Computed values

ordered Mg0.5Zn0.5O [Pmc21, orthorhombic] by WC -> formation energy -2.2 eV/atom
Hf4CSb4 [I4/mmm, tetragonal] by PET-OMat-S (machine-learned potential) -> formation energy 0.1 eV/atom
lithium barium phosphide LiBaP [P-62m, hexagonal] by r2SCAN+SOC -> formation energy -1.0 eV/atom
Pt-Ag-Cu-In compound Pt4AgCuIn2 [P4/mmm, tetragonal] by DFT (LDA) -> formation energy -0.4 eV/atom
Cd5BeS3Se3 [P3m1] by MACE-MPA-0 (machine-learned potential) -> formation energy -0.6 eV/atom
HfTi2N3 [C2/m] by SCAN (remark: doubtful: it includes the strain energy of another functional's geometry) -> formation energy -2.0 eV/atom
KSbCuO3 [Imm2, orthorhombic] by DFT (LDA) (remark: doubtful: it includes the strain energy of another functional's geometry) -> formation energy -1.2 eV/atom
ordered Zr0.5Ti0.5GeSi [F222, orthorhombic] by MACE-MPA-0 (machine-learned potential) -> formation energy -0.5 eV/atom
InS (indium monosulfide) [Fm-3m, cubic] by PBE+D3 -> formation energy -0.5 eV/atom; vs experiment: InS (Pnnm): formation enthalpy -138.1 kJ/mol (298.15 K)
MgCd3O4 [P3m1] by DFT (LDA) -> formation energy -1.6 eV/atom
ordered Ta0.5Nb0.5Bi [Imm2, orthorhombic] by DFT-PBEsol -> formation energy 0.4 eV/atom
palladium bismuth arsenide Pd2BiAs [P-6m2, hexagonal] by DFT-PBE -> formation energy -0.2 eV/atom
zinc hafnium tin oxide Zn2HfSnO6 [R3, rhombohedral] by rSCAN (remark: doubtful: it includes the strain energy of another functional's geometry) -> formation energy -2.4 eV/atom
NbTiO4 [Cmmm] by DFT (LDA) (remark: doubtful: it includes the strain energy of another functional's geometry) -> formation energy -3.2 eV/atom
ScGaO3 [C2/m] by DFT-PBEsol -> formation energy -2.8 eV/atom
tungsten titanium vanadium selenide WTi2VSe8 [Cmm2, orthorhombic] by r2SCAN+rVV10 (remark: doubtful: it includes the strain energy of another functional's geometry) -> formation energy -0.8 eV/atom
M'-yttrium tantalate by RPBE (remark: doubtful: it includes the strain energy of another functional's geometry) -> formation energy -3.1 eV/atom; vs experiment: formation enthalpy -2067 kJ/mol (M' monoclinic, powder, 298 K, oxide melt solution calorimetry with literature oxide enthalpies)
akimotoite (MgSiO3) [R-3] by MACE-MPA-0+D3(BJ) (machine-learned potential) -> formation energy -3.0 eV/atom; vs experiment: formation enthalpy -1509 kJ/mol (akimotoite, 298 K)
Sc2In [P63/mmc] by PET-MAD-S 1.6 (machine-learned potential) -> formation energy -0.5 eV/atom
ordered AlSe0.75S0.25 [P3m1, trigonal] by rVV10 (remark: doubtful: it includes the strain energy of another functional's geometry) -> formation energy -0.8 eV/atom
SiIn [Pm-3m] by DFT-PBE -> formation energy 0.5 eV/atom
NaLaPb2O6 [Amm2] by DFT-r2SCAN (remark: doubtful: it includes the strain energy of another functional's geometry) -> formation energy -1.8 eV/atom
Ca-La-Hf-Zn compound CaLa2HfZn4 [R-3m, rhombohedral] by DFT-PBE -> formation energy -0.1 eV/atom
Y-Fe-Ni compound Y2Fe5Ni5 [Amm2, orthorhombic] by DFT-PBE -> formation energy -0.2 eV/atom